Computed values

compound  symmetry  system  theory  remark  refractive index n  optical birefringence  experiment
orthorhombic praseodymium scandium oxide  -  -  PBE0  of the electrons alone, at long wavelengths  2.06  0.0461  PrScO3 (Pnma): refractive index 2.2 (film, ellipsometry at 400 nm)
B1 burnt lime  -  -  PBE0  of the electrons alone, at long wavelengths  1.82  0.000  refractive index 1.837 (at 600 nm)
Sr2AlNbO6  Fm-3m  -  B3LYP  of the electrons alone, at long wavelengths  2.00  0.000  -
orthorhombic elemental iodine  -  on the r2SCAN+rVV10 structure  DFT-r2SCAN  of the electrons alone, at long wavelengths  3.29  2.64  refractive index 3.34 (at 1800 nm)